DFT results

Calculations on HfSSe (#156) (under biaxial strain of +1% in the (0001) plane) with PBE+D3(BJ) yield a volume of 23.2 Å³/atom.
With MACE-MPA-0 (machine-learned potential), we obtain for cubic barium titanate (#221) (under biaxial strain of +3% in the (001) plane) a volume of 13.6 Å³/atom. Experiment gives unstrained BaTiO3 (Pm-3m) a volume of 12.86 Å³/atom (diffraction).